DFT results

* AuAlO$_2$ (R$\bar{3}$m): HSE06 calculated E$_g$^dir 2.67 eV
* stibnite (Sb$_2$S$_3$): HSEsol calculated E$_g$^dir 1.90 eV, calculated energy gap including spin-orbit interaction 1.71 eV, density 4.66 g/cm3, energy relative to competing phases -66 meV atom⁻¹ [experimental value: smallest direct gap 1.72 eV (single crystal, optical absorption), band gap 1.7 eV (orthorhombic stibnite, single crystal, optical absorption), density 4.6 g/cm³ (black, 298 K)]
* CaWO$_4$ (I4$_1$/amd): HSE06 calculated E$_g$^dir 6.12 eV, density 5.24 g/cm3, energy relative to competing phases 32 meV atom⁻¹ [experimental value: CaWO4 (scheelite, I41/a): density 6.1 g/cm³ (single crystal)]
* Si$_9$Sb (P2/m): HSE06 calculated E$_g$^dir 0.92 eV
* LaLu3O6 (Pmc21): PBE calculated E$_g$^dir 4.03 eV
* CsBa$_2$InPa$_2$O$_9$ (P$\bar{3}$m1): HSE06 calculated E$_g$^dir 5.10 eV
* Rb$_2$CoPdF$_6$ (Fm$\bar{3}$m): r2SCANh calculated E$_g$^dir 3.42 eV, density 5.05 g/cm3
* KTiO$_2$F (P4/mmm): r2SCAN+rVV10 calculated E$_g$^dir 2.11 eV
* RbNbF$_6$ (Fm$\bar{3}$m): HSE06 calculated E$_g$^dir 7.78 eV
* RbInH$_2$ (I4$_1$/amd): HSE06 calculated E$_g$^dir 1.07 eV
* TiSnS$_3$ (P2$_1$/m): r2SCAN+rVV10 calculated E$_g$^dir 0.32 eV
* β-PtI$_2$ (P2$_1$/c): HSE06 calculated E$_g$^dir 2.01 eV